Crystal, Space group, Case, measured, Theory, Remark, Result
Au5Cu3, P4/mmm, "Ag_Cu (site 1 of 2), 16.7% Ag", -, DFT-PBEsol, -, density of states within about 0.4 eV of the Fermi level 0.293 states/eV per atom
Cd2S3SeZn2, Amm2, "I_S (site 2 of 2), 1 in 12", -, DFT-HSE06, -, computed widest gap near the Fermi level 1.855 eV; computed gap between filled and empty levels 0.000 eV
Rb3KAg2Sb2, Pm, "Te substituting for Sb (site 2 of 2), 1 in 8", -, DFT-HSE06, doubtful, net spin moment of the cell 1 μB
V2Zr, P6_3/mmc, -, -, r2SCAN+D3(BJ)+SOC, -, density of states within about 0.4 eV of the Fermi level 1.568 states/eV per atom
InPt2ScSr, I-4m2, "Hg_In, 1 in 5", -, DFT-r2SCAN, -, density of states within about 0.4 eV of the Fermi level 0.607 states/eV per atom
MoPt3Ru3Ta, P-6m2, "Ag_Ru, 1 in 9", -, MACE-MPA-0 (machine-learned potential), -, substitution energy 0.97 eV
Pt8Ti, I4/mmm, -, -, DFT-r2SCAN, -, computed band gap 0.00 eV
double perovskite La2LiO6Ru, -, -, "a = 5.556, b = 5.598 Å (powder, 300 K, neutron diffraction, on the paper's own axes)", DFT-r2SCAN, not the ground state, lattice constant a 5.542 Å; lattice constant b 5.669 Å; lattice constant c 9.587 Å
Mg2O4Zr, C2/m, "V_Zr[0], 42-atom cell, from the pure elements", -, optB88-vdW, doubtful: it includes the strain energy of another functional's geometry, defect formation energy 16.78 eV
CMo2, P-31m, "Fe_Mo, 1 in 18", -, DFT-r2SCAN, -, density of states within about 0.4 eV of the Fermi level 0.595 states/eV per atom; spin polarisation near the Fermi level -3.84 %; net spin moment of the cell 3.056 μB; largest spin moment on one atom 2.791 μB
CuFePd3, Cmcm, "(001)-oriented surface, 7.7 Å film", -, DFT-r2SCAN, -, work function 4.68 eV
CoRh, P4/mmm, -, -, PET-OMat-S (machine-learned potential), without LO-TO splitting, top optical phonon 225 cm-1
δ3-MoN, -, "Ir_Mo (site 1 of 2), 12.5% Ir", -, DFT-HSE06, -, density of states within about 0.4 eV of the Fermi level 0.241 states/eV per atom
Ca3MgS4, Cmmm, -, -, HSE06+BSE, -, refractive index at 589 nm with excitons 2.422
BiIn, P4/nmm, "Lu_In, 25% Lu", -, DFT-PBEsol, -, density of states within about 0.4 eV of the Fermi level 0.509 states/eV per atom
CuSc4Zr, P4/mmm, "Cu_i[0], 24-atom cell, from the pure elements", -, DFT-HSE06, doubtful: it includes the strain energy of another functional's geometry, defect formation energy 0.92 eV